## ThTiGeO₆ [Cm]
PBEsol results
cell volume per atom: 12.6 Å3/atom

## Mn₃TiO₆ [R3]
r2SCAN+U results
max. atomic moment: 4.12 μB
J_s: 0.33 T
energy of the lowest non-ferromagnetic order relative to the ferromagnetic state: -22.7 meV per magnetic atom

## M-fergusonite lutetium niobate
r2SCAN+rVV10 results
cell volume per atom: 11.7 Å3/atom

## ReTeS [F-43m]
PBE results
cell volume per atom: 22.0 Å3/atom
expt.: volume 21.11 Å³/atom (296 K, diffraction)